formula; space group; case; theory; remark; mean atomic volume [Å^3/atom]; experiment
tetragonal YCuAl5; P4/mmm; -; DFT-PBEsol; -; 17.5; -
MgO; -; -; DFT-PBEsol; -; 9.4; volume = 9.28 Å³/atom (77 K, diffraction)
tetragonal Ag2ScGe; P4/mmm; -; rVV10; -; 19.0; -
monoclinic In2Al3GaAs4P2; Cm; -; GFN1-xTB (tight binding); -; 23.1; -
tetragonal Cu2InAlS4; I-42m; -1.5% uniaxial strain along [001]; mBEEF; -; 19.7; -
orthorhombic SiGe2; C222_1; -; Tersoff (force field); -; 20.5; -
monoclinic Nb2Se5; C2/m; -; DFT-PBEsol; doubtful; 29.8; -
monoclinic Rb2CuAgZn2Se4; C2/m; -; PET-MAD-S 1.6 (machine-learned potential); -; 26.9; -